DFT results

At the SevenNet-l3i5 (machine-learned potential) level, LiCuMn4S8 [F-43m] (remark: without LO-TO splitting) shows a top optical phonon of 442 cm-1.

According to PBE, ordered CdSe0.5Te0.5 [R3m] (-1% biaxial strain parallel to (0001)) (remark: without LO-TO splitting) has a top optical phonon of 164 cm-1.

According to PBEsol, PdCuCoSn [P3m1] (remark: without LO-TO splitting) has a top optical phonon of 287 cm-1.

According to PET-OMat-S+D3(BJ) (machine-learned potential), VSnS4 [P3m1] (remark: without LO-TO splitting) has a top optical phonon of 382 cm-1.

According to PET-MAD-S 1.6 (machine-learned potential), Sr2ZnN2 [I4/mmm] (+1% biaxial strain parallel to (001)) (remark: without LO-TO splitting) has a top optical phonon of 681 cm-1.

Experiment gives unstrained AgBr (Fm-3m) a highest zone-centre phonon of 79 cm⁻¹ (290 K, far-infrared reflection). At the PBE level, silver(I) bromide [F-43m] (under biaxial strain of +1.5% in the (001) plane, other dimensions fixed) (remark: without LO-TO splitting) shows a top optical phonon of 88 cm-1.

At the MACE-MPA-0 (machine-learned potential) level, a 2D sheet of molybdenum disulphide (remark: without LO-TO splitting) shows a top optical phonon of 449 cm-1.

At the SevenNet-l3i5+D3(BJ) (machine-learned potential) level, CdHg2Zn3Te6 [Cm] (remark: without LO-TO splitting) shows a top optical phonon of 179 cm-1.

At the SevenNet-l3i5 (machine-learned potential) level, indium monotelluride [I4/mcm] (+1% biaxial strain parallel to (001)) (remark: without LO-TO splitting) shows a top optical phonon of 163 cm-1.

At the SevenNet-0 (machine-learned potential) level, ordered Sn0.25Si0.75O2 [R3m] (remark: without LO-TO splitting) shows a top optical phonon of 1184 cm-1.

According to r²SCAN, ordered Si0.5Sn0.5 [P63mc] (uniaxial [1-100] strain of +2%) (remark: without LO-TO splitting) has a top optical phonon of 346 cm-1.

In experiments on ZrO2 (monoclinic, P21/c), the highest zone-centre phonon is 753 cm⁻¹ (powder, Raman spectroscopy). According to PET-OMAD-S (machine-learned potential), cubic ZrO2 [Fm-3m] (remark: without LO-TO splitting) has a top optical phonon of 561 cm-1.

According to SevenNet-0+D3(BJ) (machine-learned potential), SrZnNF [P4/nmm] (remark: without LO-TO splitting) has a top optical phonon of 535 cm-1.

According to r²SCAN+D3(BJ), Nb3VC2 [P3m1] (remark: without LO-TO splitting) has a top optical phonon of 640 cm-1.

At the MACE-MPA-0 (machine-learned potential) level, ordered Hf0.5Ti0.5Te2 [P-4m2] (remark: without LO-TO splitting) shows a top optical phonon of 155 cm-1.

According to PBE, ordered Mg0.2Zn0.8S [R3m] (-1.5% biaxial strain parallel to (0001)) (remark: without LO-TO splitting) has a top optical phonon of 391 cm-1.

At the LDA level, ordered Ga0.75Al0.25 [P4/mmm] (remark: without LO-TO splitting) shows a top optical phonon of 229 cm-1.

At the PET-MAD-S 1.6 (machine-learned potential) level, AgCuIn4 [I422] (+1% uniaxial strain along [001]) (remark: without LO-TO splitting) shows a top optical phonon of 167 cm-1.

According to PBEsol, ZrSi2N4 [R3m] (remark: without LO-TO splitting) has a top optical phonon of 917 cm-1.

At the PET-OMAD-S+D3(BJ) (machine-learned potential) level, InGaSSe [P-6m2] (-1.5% biaxial strain in the (0001) plane) (remark: without LO-TO splitting) shows a top optical phonon of 334 cm-1.

According to PET-OMat-S (machine-learned potential), ordered InP0.5As0.5 [P-4m2] (+1.5% biaxial strain parallel to (001)) (remark: without LO-TO splitting) has a top optical phonon of 274 cm-1.

According to PBEsol, Al2PSb [R3m] (+1.6% biaxial strain in the (0001) plane, other dimensions held) (remark: without LO-TO splitting) has a top optical phonon of 403 cm-1.

According to PBE, ordered NaTa0.5Nb0.5O3 [R3] (+1.5% biaxial strain parallel to (0001)) (remark: without LO-TO splitting) has a top optical phonon of 889 cm-1.

At the LDA level, B2 TiRu (at p = 6 GPa) (remark: without LO-TO splitting) shows a top optical phonon of 246 cm-1.